When a sheet of Sn2Ge2S4Te3Se is calculated with PET-MAD-S 1.6 (machine-learned potential), the formation energy is -0.2 eV/atom. When SiGeN2O (P21) is calculated with r2SCAN meta-GGA, the cell volume per atom is 13 A^3/atom. We ran MACE-MPA-0 (machine-learned potential) on HfZr3C2Si2 (Pm, No. 6) (remark: doubtful: the cell and its end members may not have kept one structure) and found that its mixing enthalpy with respect to Pmc21 Zr2CSi and Pmc21 Hf2CSi is -2.896 meV per atom. We ran DFT (PBEsol) on LiCuS (P42/mmc) and found that its bulk modulus is 76 GPa. When a neutral aluminum-site vacancy (11-fold site) in Sr5Al9 (R-3m, No. 166) (28-atom supercell, Sr-rich conditions) is calculated with DFT (PBE), the E_f is 1.1 eV. When Hf substituting for Ti in ZrTi2N3 (I4/mmm) (1 in 10) is calculated with DFT (PBE) (remark: doubtful), the ΔE_sub is 0.0 eV. When a (10-10)-oriented 1T-RhTe2 surface (16.9 Å thick) is calculated with DFT (PBEsol), the work function is 4.6 eV. We ran DFT (PBEsol) on a neutral aluminum-site vacancy (site 4 of 4) in Al4HfZrC5 (R3m, No. 160) (33 atoms/cell) (remark: doubtful) and found that its DOS near EF (about ±0.4 eV) is 0.287 states/eV per atom. When a (010)-oriented TiSi surface (Cmmm, No. 65) (6.3 Å thick) is calculated with DFT (PBE), the surface energy per unit area is 1.1 J/m². We ran DFT (PBE) on a (10-10)-oriented Y2CO surface (R-3m, No. 166) (4.0 Å thick) and found that its DOS near EF (about ±0.2 eV) is 0.513 states/eV per atom. When a (11-20)-oriented alpha-Ti surface (5.8 Å thick) is calculated with DFT-LDA, the work function is 2.7 eV. Experimentally, Ti (P63/mmc) has a work function of 4.2 eV (photoelectric emission). When a (110)-oriented 3C-SiC surface (6.2 Å slab, dangling bonds saturated with H) is calculated with PBE0@PBE, the computed VBM–CBM gap is 4.1 eV. In experiments on bulk SiC (3C, F-43m), the band gap is 2.3 eV (indirect). We ran DFT-LDA on CsInF3 (Fm-3m, No. 225) and found that its formation energy is -2.7 eV/atom. We ran MACE-MPA-0 (machine-learned potential) on the (110) surface of MgO (F-43m) (9.8 Å film) and found that its surface energy per unit area is 1.4 J/m². Experiment gives MgO (Fm-3m) a mean surface energy of 1.04 J/m² (powder, heat of solution). We ran DFT (PBE) on Al substituting for Si (next to 2 Co and 2 Ni) in Co3Ni2Si10 (C2/m) (5% Al) and found that its DOS near EF (about ±0.4 eV) is 0.254 states/eV per atom. When a neutral Ga vacancy (next to 4 As) in Ga4PAs3 (Amm2) (32-atom cell) is calculated with PBE+D3, the computed max. energy gap near EF is 0.680 eV and the computed gap between the highest occupied and lowest unoccupied levels is 0.000 eV. In the lab, Ga4PAs3 (alloy, F-43m) shows a band gap of 1.72 eV (film, photoluminescence). When the (11-20) surface of InAlSb2 (P3m1) (4.5 Å film) is calculated with DFT (PBE), the E_vac − E_CBM is 3.7 eV. We ran DFT (PBEsol) on a (0001)-oriented film of Ag (roughly 12 Å in thickness, outermost Ag sites occupied by Al) and found that its DOS near EF (about ±0.2 eV) is 0.333 states/eV per atom. When ZnInAlO4 (Imma, No. 74) is calculated with MACE-MPA-0 (machine-learned potential), the bulk modulus is 160 GPa. When a (11-20)-oriented GaAlNAs surface (P3m1, No. 156) (10.8 Å thick) is calculated with r2SCAN meta-GGA, the computed VBM–CBM gap is 0.2 eV. We ran DFT (PBE) on a free-standing 2D crystal of 2H-TaS2 (2-layer slab) and found that its work function is 6.0 eV. In experiments on TaS2 (P63/mmc), the work function is 5.6 eV. When BaSrHf2O6 (Fm-3m, No. 225) is calculated with r2SCAN meta-GGA, the formation energy is -3.7 eV/atom. We ran PET-OMat-S+D3(BJ) (machine-learned potential) on ordered InP0.5Sb0.5 (P3m1, No. 156) and found that its cell volume per atom is 30 A^3/atom. We ran DFT (PBE) on a bismuth-for-zirconium substitution in cubic BaZrO3 (on 1 of 8 sublattice sites) and found that its computed max. energy gap near EF is 1.062 eV and its computed gap between the highest occupied and lowest unoccupied levels is 0.000 eV. Experiment gives undoped BaZrO3 (cubic perovskite, Pm-3m) a band gap of 5.3 eV.